DFT results

PBE predicts that hexagonal molybdenum cobalt nickel phosphide Mo$_{2}$CoNiP$_{2}$ [P$\bar{6}$2m] (at p = 1.5 GPa) has a mean atomic volume of 12.2 Å³ per atom.

SevenNet-0+D3(BJ) (machine-learned potential) predicts that rhombohedral hafnium zirconium oxide Hf$_{2}$Zr$_{3}$O$_{10}$ [R$\bar{3}$m] (at p = 5 GPa) has a mean atomic volume of 10.8 Å³ per atom.

r²SCAN predicts that orthorhombic tantalum tungsten molybdenum phosphide TaWMo$_{2}$P$_{4}$ [Pmm2] has a mean atomic volume of 14.8 Å³ per atom.

PBE gives Mo4S7Se [R3m] a mean atomic volume of 18.8 Å³ per atom.

revTPSS gives tetragonal hafnium zirconium oxide HfZrO$_{4}$ [P$\bar{4}$m2] (at p = 3 GPa) a mean atomic volume of 11.0 Å³ per atom.

PBEsol gives tetragonal praseodymium gold oxide Pr$_{2}$AuO$_{4}$ [I4/mmm] a mean atomic volume of 14.1 Å³ per atom.

PET-MAD-S 1.6 (machine-learned potential) predicts that orthorhombic hafnium zirconium oxide HfZr$_{3}$O$_{8}$ [Amm2] (under biaxial strain of +1.5% in the (001) plane) has a mean atomic volume of 11.5 Å³ per atom.

CHGNet 0.3.0 (machine-learned potential) predicts that DyPt2Si2 [P4/nmm] has a mean atomic volume of 17.4 Å³ per atom.

MACE-MPA-0 (machine-learned potential) gives trigonal MnSnNSb [P3m1] a mean atomic volume of 21.1 Å³ per atom.

r²SCAN predicts that rhombohedral hafnium zirconium niobium nitride HfZr$_{2}$Nb$_{2}$N$_{5}$ [R3m] has a mean atomic volume of 11.4 Å³ per atom.

GFN1-xTB (tight binding) gives cubic titanium aluminum nitride Ti$_{3}$AlN$_{4}$ [Pm$\bar{3}$m] a mean atomic volume of 8.2 Å³ per atom.

MACE-MPA-0 (machine-learned potential) predicts that tetragonal rhenium molybdenum oxide ReMoO$_{6}$ [P4/nmm] (under biaxial strain of -3% in the (001) plane) has a mean atomic volume of 14.1 Å³ per atom.

PET-OMat-S (machine-learned potential) predicts that Mg2FeRhNi4C2 [I4/mmm] has a mean atomic volume of 11.4 Å³ per atom.

MACE-MPA-0 (machine-learned potential) predicts that kotoite-type Mg$_{3}$B$_{2}$O$_{6}$ has a mean atomic volume of 9.6 Å³ per atom. In experiments on it, the volume is 9.29 Å³/atom (diffraction).

SevenNet-l3i5 (machine-learned potential) gives hexagonal NaYPd$_{10}$ intermetallic [P6/mmm] ([0001] axis strained uniaxially by +0.8%) a mean atomic volume of 18.4 Å³ per atom.

r²SCAN predicts that In3Cu5O4 [C2] has a mean atomic volume of 16.6 Å³ per atom.

MACE-MPA-0 (machine-learned potential) gives monoclinic niobium tungsten titanium oxide Nb$_{2}$WTiO$_{8}$ [Pm] (under biaxial strain of +0.8% in the (001) plane) a mean atomic volume of 12.1 Å³ per atom.

PET-OMat-S (machine-learned potential) predicts that trigonal SnGe$_{2}$Si$_{5}$ [P3m1] has a mean atomic volume of 22.9 Å³ per atom.

r²SCAN predicts that cubic Li$_{2}$AgBi intermetallic [F$\bar{4}$3m] has a mean atomic volume of 19.6 Å³ per atom. Measurements on it find a volume of 19.10 Å³/atom (diffraction).

PET-MAD-S 1.6 (machine-learned potential) gives trigonal magnesium zinc oxide MgZn$_{3}$O$_{4}$ [P3m1] a mean atomic volume of 11.8 Å³ per atom.

LDA gives monoclinic scandium indium yttrium nitride ScInYN$_{3}$ [C2/m] a mean atomic volume of 12.4 Å³ per atom.

PBE predicts that B-Nb2O5 [C2/c] (-1% uniaxial strain along [010]) has a mean atomic volume of 12.4 Å³ per atom. As measured, unstrained Nb2O5 (C2/c) has a volume of 11.91 Å³/atom (diffraction).

PBE gives cubic vanadium cobalt nitride VCo$_{3}$N [Pm$\bar{3}$m] (under biaxial strain of +1% in the (001) plane) a mean atomic volume of 10.7 Å³ per atom.

WC predicts that MgS [P63mc] has a mean atomic volume of 23.1 Å³ per atom. Measurements on MgS (Fm-3m) find a volume of 17.61 Å³/atom (diffraction).

GFN1-xTB (tight binding) predicts that orthorhombic Si$_{2}$CGe [Pmn2$_{1}$] has a mean atomic volume of 16.2 Å³ per atom.

PBE predicts that cubic cesium tin iodide Cs$_{2}$SnI$_{6}$ [Fm$\bar{3}$m] (under biaxial strain of +0.5% in the (110) plane) has a mean atomic volume of 48.8 Å³ per atom. In experiments on unstrained Cs2SnI6 (Fm-3m), the volume is 43.67 Å³/atom (293 K, diffraction).

PBEsol gives monoclinic GaAl$_{6}$PAs$_{6}$ [Cm] a mean atomic volume of 22.5 Å³ per atom.

r2SCAN+rVV10 gives orthorhombic PbSnSSe [Amm2] ([100] axis strained uniaxially by -3%) a mean atomic volume of 26.0 Å³ per atom.

MACE-MPA-0 (machine-learned potential) predicts that tetragonal zirconium tungsten selenide ZrWSe$_{5}$ [I4mm] (at p = 1.5 GPa) has a mean atomic volume of 39.7 Å³ per atom.

PBE predicts that Cs3NbO8 [I-42m] has a mean atomic volume of 20.1 Å³ per atom.

PBEsol gives tetragonal tantalum oxide Ta$_{2}$O$_{5}$ [I4/mmm] (at p = 4 GPa) a mean atomic volume of 18.4 Å³ per atom. In experiments on Ta2O5 (Pmmm) at ambient pressure, the volume is 12.73 Å³/atom (diffraction).

PBE+U predicts that Rb2MgNiF6 [R-3m] has a mean atomic volume of 15.0 Å³ per atom.